Simulation summary

formula; symmetry; system; method; remark; result; experiment
InGaAl2O6; #146; ε_[11-20] = -1.5%, uniaxial; PBE; -; effective mass of electrons 0.30 m_0; -
high quartz (silicon dioxide); -; -; PBEsol; -; "unit-cell parameter a 5.086 Å; lattice parameter c 5.566 Å; theoretical density 2.400 g cm⁻³; nearest-neighbor distance averaged over all atoms 1.617 Å; minimum Si–neighbor distance d_min 1.617 Å"; a = 5.01, c = 5.47 Å (β-quartz), density = 2.53 g/cm³ (β-quartz, high-temperature phase)
VMn7C2; #123; -; r2SCAN; doubtful: it includes the strain energy of another functional's geometry; ΔEf 0.20 eV per atom; -
HfRuN2; #164; -; PBE; -; volume per atom 11.1 Å3/atom; -
alpha-tantalum metal; -; -; PBEsol; -; volume per atom 17.7 Å3/atom; volume = 18.06 Å³/atom (diffraction)
TaVN2; #187; -; PBEsol; -; ΔEf -1.32 eV per atom; -
cubic perovskite potassium germanium iodide; -; -; HSE06@PBE; -; calculated smallest valence-to-conduction band gap at the same k-point 0.792 eV; -
rutile (titania); -; +3% (110) biaxial strain, out-of-plane dimension fixed; vdW-DF2; -; "strain energy Es 31.21 meV/atom; ⟨σ∥⟩ (tension positive) 14.07 GPa"; -
TaNbCSi; #160; -; LAK; doubtful: it includes the strain energy of another functional's geometry; ΔEf -0.36 eV per atom; -
L10 NiFe; P4/mmm; +3% biaxial strain in the (100) plane, other dimensions held; EAM (force field); without LO-TO splitting; maximum zone-center phonon frequency (no LO-TO splitting) 252 cm^-1; -
In2Ga3AlN6; #8; -1.5% (001) biaxial strain; PBEsol; -; "longest center-to-vertex distance in the Ga coordination polyhedron 1.995 Å; εzz (z normal to the (001) plane) 1.194 %"; -
SnGeSeTe; #160; +3.38% [0001]/[1-100] shear strain; HSE06@PBE; -; calculated smallest valence-to-conduction band gap at the same k-point 0.550 eV; -